Computed values

spinel Cr₂CoO₄ by vdW-DF3-opt2 => cell parameter a 8.277 Å [observed: a = 8.336 Å (powder XRD)]
WAl₆Ca₄O₁₆ (I4̄3m, #217) by rVV10 => cell parameter a 9.432 Å [observed: a = 9.29 Å (diffraction)]
stannite-type SnCoCu₂S₄ by BEEF-vdW => cell parameter a 5.456 Å, length of lattice vector c 10.871 Å [observed: a = 5.399 Å (tetragonal)]
NaMnF3 (Pnma) by PBEsol => cell parameter a 5.733 Å, lattice parameter b 7.950 Å, length of lattice vector c 5.507 Å [observed: a = 5.747, b = 8.004, c = 5.548 Å (diffraction, on the paper's own axes)]
thenardite-type Cd₂SiO₄ by r²SCAN0 => cell parameter a 5.989 Å, lattice parameter b 9.766 Å, length of lattice vector c 11.786 Å [observed: a = 6.011 Å (single crystal, single-crystal X-ray diffraction, on the paper's own axes)]
chalcopyrite InCuSe₂ (I4̄2d, #122) by PBEsol => cell parameter a 5.763 Å, length of lattice vector c 11.596 Å [observed: a = 5.784, c = 11.614 Å (chalcopyrite, 300 K, slightly In-rich, X-ray powder diffraction)]
GdAs (Fm-3m) by PBEsol => cell parameter a 5.806 Å [observed: a = 5.86 Å]
antifluorite K₂O by SCAN => cell parameter a 6.334 Å [observed: a = 6.45 Å (cF12)]
SrCu2O2 (I41/amd) by r2SCAN => cell parameter a 5.458 Å, length of lattice vector c 9.803 Å [observed: a = 5.48 Å (single crystal, X-ray diffraction)]
AlInP₂ (I4̄2d, #122) by r2SCAN => cell parameter a 5.688 Å
hcp Gd by PBE+D3 => cell parameter a 3.540 Å, length of lattice vector c 5.666 Å [observed: a = 3.634, c = 5.781 Å (α, hP2, 298 K)]
L12 FePd3 (Pm-3m) by PBEsol => cell parameter a 3.827 Å [observed: a = 3.851 Å (cP4, L1_2 type)]